Simulation summary

Task: estimate the r2SCAN result for La1 Pd1 (space group I4_1/amd).
Answer: calculated band gap 0.00 eV

Q: What does r2SCAN give for the (0001) surface of Ca1 Cd1 Si1 (space group P6_3/mmc)?
A: The surface energy is 0.81 J/m².

Task: estimate the VASP (PBE) result for OV in its neutral charge state with tin in the side position and carbon in the back position in 3C-SiC subjected to a strain of (−1, −1, +0.5)%.
Answer: zero-field splitting D 2306 MHz, rhombic splitting E 340 MHz and contact coupling a of ¹³C at C1 59.4 MHz

Q: What does DD-RSH-CAM with spin-orbit coupling give for KSbF6 (space group R-3)?
A: The calculated excess of the least direct gap over the band gap by DD-RSH-CAM is 0.03 eV.

Task: estimate the r2SCAN+rVV10 result for Se7 Sn4 Sr3 (space group Cm).
Answer: net magnetic moment 0.00 μB per atom

Task: estimate the VASP (PBEsol with hybrid band edges) result for AlN incorporating 20% GaN and 10^16.2 magnesium atoms per cm³, grown at 950 °C with anion share 1 under a hydrogen pressure of 10^0 bar and subsequently heat-treated at 800 °C (remark: hydrogen from H2 or its compound with the anion, whichever gives it the lower chemical potential).
Answer: acceptor level 1.08 eV

Q: What does r2SCAN give for K3TmV2O8 (space group P-3m1)?
A: The volume is 16.0 Å³ per atom.
In experiments on it, the volume is 16.29 Å³/atom (293 K, diffraction).

Q: What does our DFT code (r2SCAN) give for boron in silicon (001) strained by −2.3% and exposed to antimony at Δμ = −0.02 eV?
A: The surface energy is 0.340 J/m², the clearing potential is -1.01 eV, the distance to a phase boundary is 0.99 eV and the segregation energy is 0.538 eV.